Within DFT-HSE06, CaAgGaTe₃ (space group Cm) is found to have a calculated bandgap energy of 1.02 eV.
Within DFT-r2SCAN, β-W ((001) biaxial strain, ε = -0.75%) is found to have a calculated bandgap energy of 0.00 eV. In experiments on unstrained W (β, Pm-3n), the band gap is 0 eV (a metal, no gap).
YAlN₂ (space group P3m1) ((10-10) biaxial strain, ε = -0.5%) was studied in vdW-DF-cx, where its calculated bandgap energy equals 1.81 eV.
Cu₄Hg₂SiGeS₈ (space group Pm) (uniaxial [100] strain of -0.5%) was studied in r2SCAN+SOC, where its calculated bandgap energy equals 0.56 eV.
Within DFT-r2SCAN, Sr₃CaN₂Cl₂ (space group R-3m) is found to have a calculated bandgap energy of 1.71 eV.
Within DFT-HSE06, MgCu₅ (space group P-62m) is found to have a calculated bandgap energy of 0.00 eV.
Sn₃GeSe₄ (space group Pm) (uniaxial [010] strain of -0.75%) was studied in DD-RSH-CAM, where its calculated bandgap energy equals 0.88 eV.
Zn₂Ni₃In (space group R-3m) was studied in DFT-HSE06, where its calculated bandgap energy equals 0.00 eV.
BaSrZr₂O₆ (space group P-6m2) was studied in N12-SX, where its calculated bandgap energy equals 4.89 eV.
AgAuSe (space group P2₁/m) was studied in DFT-PBEsol, where its calculated bandgap energy equals 0.00 eV.
Within HSE06+D3(BJ), Sb2OSTe (space group C2/m) is found to have a calculated bandgap energy of 0.62 eV.
Ti2CSi (space group P63/mmc) (+0.5% biaxial strain in the (0001) plane) was studied in DFT-PBEsol, where its calculated bandgap energy equals 0.00 eV.
ZnSiO₃ ilmenite (pressurized to 5 GPa) was studied in HISS, where its calculated bandgap energy equals 7.46 eV.
Within DFT-r2SCAN, ScZrP2 (space group C2/m) is found to have a calculated bandgap energy of 0.00 eV.
Within DD-RSH-CAM, RbBiSeTe (space group R3m) is found to have a calculated bandgap energy of 1.75 eV.
Within optB88-vdW, Rb₅K₃S₄ (space group Pm) is found to have a calculated bandgap energy of 2.05 eV.
MgCdSi₂As₄ (space group I-4) was studied in DFT-HSE06, where its calculated bandgap energy equals 1.91 eV.
SrMg₄Sc (space group F-43m) (uniaxial [110] strain of +2.4%) was studied in AM05, where its calculated bandgap energy equals 0.00 eV.
SiO2 (space group Pbca) was studied in DFT-PBEsol, where its calculated bandgap energy equals 5.72 eV. In experiments on SiO2 (quartz, P3121), the band gap is 9.0 eV (approximate).
InGa₂N₂As (space group Imm2) ((001) biaxial strain, ε = +1.5%) was studied in DFT-HSE06, where its calculated bandgap energy equals 0.00 eV.
Within HSE06+D3(BJ), HfTiSe₄ (space group P2/m) (under biaxial strain of +2% in the (100) plane, other dimensions fixed) is found to have a calculated bandgap energy of 0.33 eV.
Within DFT-HSE06, BeZnSeTe (space group Pmm2) (ε = +3.6% along [001], all other strain components zero) (remark: doubtful: the step to a band edge, which was taken from another method's bands, may not hold here) is found to have a calculated bandgap energy of 2.27 eV.
rock-salt CaO ((111) biaxial strain, ε = -1%) was studied in DD-RSH-CAM, where its calculated bandgap energy equals 6.96 eV. Experimentally, unstrained CaO (Fm-3m) has a band gap of 7.0 eV.
half-Heusler NaMgP was studied in mTASK, where its calculated bandgap energy equals 3.19 eV.